DFT results

Calculations on NaCl-type lithium hydride with AM05 yield a calculated band gap of 2.8 eV. Calculations on tetragonal Bi2 Co1 La1 (P4/nmm) with MACE-MPA-0 (machine-learned potential) (remark: without LO-TO splitting) yield a top optical phonon of 148 cm-1. Calculations on trigonal Cs1 F6 Li1 Zr1 (P312) with PET-MAD-S 1.6 (machine-learned potential) yield an energy of formation of -3.7 eV/atom. Experimentally, unstrained H8NC3Cl (P21/c) has a volume of 9.43 Å³/atom (293 K, diffraction). Calculations on H8NC3Cl (P21/c) (+2.4% uniaxial strain along [010]) with MACE-MPA-0 (machine-learned potential) yield a volume of 11 Å³/atom. Calculations on orthorhombic Nb3 Pt1 Ta2 (Cmmm) with MACE-MPA-0 (machine-learned potential) yield an energy of formation of -0.2 eV/atom. With HSE06 hybrid DFT, we obtain for rhombohedral Mn3 Se2 Sn2 (R-3m) a net moment of 1.4 μB/atom. With HSE06 hybrid DFT, we obtain for monoclinic Co4 Fe1 Ni8 (C2/m) (P = 2 GPa) a net moment of 1.3 μB/atom. With MS-PBEl, we obtain for tetragonal Cu2 Mg2 Sr1 (I4/mmm) a volume of 22 Å³/atom. Calculations on CaC2 (I4/mmm) (+1.5% biaxial strain in the (001) plane) with B3LYP yield a calculated band gap of 3.2 eV. With HSE06 hybrid DFT, we obtain for alpha-quartz germania (+1.5% axial strain in the [1-100] direction) (remark: doubtful: two programs disagree under PBEsol) a hole mass (harmonic mean over directions) of 3.790 m_e. With r2SCAN meta-GGA, we obtain for hexagonal Mn1 Ni1 Sn1 (P63/mmc) (constrained to the MnNiGe lattice) a net moment of 1.2 μB/atom. With HSE06 hybrid DFT, we obtain for rhombohedral F6 Hg1 Pt1 (R-3) (-1.6% axial strain in the [0001] direction) a calculated band gap of 3.7 eV. Calculations on monoclinic Mg2 Pb1 Te4 Zn1 (Pm) with HSE06 hybrid DFT yield a density of 5.040 g/cm³, a mean distance to the nearest neighbour of 2.756 Å, a lattice constant a of 7.622 Å, a lattice constant b of 4.547 Å, a lattice constant c of 8.693 Å and a β of the conventional cell of 114.6 °. With rSCAN, we obtain for trigonal Ac1 Cl1 Fe1 O6 (P312) (remark: doubtful: the average over energy may be far from the value at the Fermi level itself, and can even change the other way) a density of states within about 0.2 eV of the Fermi level of 0.250 states/eV per atom. With HSE06 hybrid DFT, we obtain for monoclinic Ag2 Hg1 S1 Si1 Te3 (Cm) (remark: doubtful: it includes the strain energy of another functional's geometry) an energy of formation of -0.2 eV/atom. Calculations on monoclinic Cu3 Ni2 Ru1 (Pm) with optPBE-vdW (remark: doubtful: it includes the strain energy of another functional's geometry) yield an energy of formation of 0.1 eV/atom. With BEEF-vdW, we obtain for rhombohedral carbon (R-3m) ([1-100]–[11-20] shear strain: +2.4%) (remark: doubtful: the cell may not be fully relaxed) an energy relative to the unstrained cell of 6.975 meV/atom and a shear stress of 9.461 GPa. With GGA-PBEsol, we obtain for orthorhombic B4 Ir5 Lu2 (Fmmm) a density of states within about 0.4 eV of the Fermi level of 0.263 states/eV per atom, a shear modulus (Hill average) of 117.9 GPa, a Young's modulus (Hill average) of 303.3 GPa, a Poisson's ratio (Hill average) of 0.286, a longitudinal speed of sound in a polycrystal of 5.061 km/s and a transverse speed of sound in a polycrystal of 2.769 km/s. With GGA-PBEsol, we obtain for monoclinic Ga1 Rh1 Zn2 (P21/m) (under biaxial strain of +1% in the (001) plane) a volume of 14 Å³/atom. With r2SCAN meta-GGA, we obtain for rhombohedral K1 La1 S1 Se1 (R3m) a bulk modulus of 38 GPa. With r2SCAN meta-GGA, we obtain for monoclinic Ag2 Al3 Cu3 Ni2 (Cm) (P = 12 GPa) a lattice constant a of 12.20 Å, a lattice constant b of 3.807 Å, a lattice constant c of 5.906 Å, a density of 7.849 g/cm³, a mean distance to the nearest neighbour of 2.373 Å and a shortest distance from Cu to its first shell of neighbours of 2.281 Å. With GGA-PBEsol, we obtain for trigonal Ca1 K2 Se2 (P-3m1) (remark: doubtful) a hole mass (harmonic mean over directions) of 2.316 m_e. With rev-vdW-DF2, we obtain for monoclinic Hf2 Se6 Sn1 (C2/m) an energy of formation of -1.0 eV/atom. In experiments on MgGeO3 (Pbca) at ambient pressure, the optical gap is 5.68 eV (polycrystal, 295 K, diffuse reflectance). Calculations on monoclinic magnesium metagermanate (P21/m) (P = 3 GPa) with rev-vdW-DF2 yield a calculated band gap of 3.0 eV.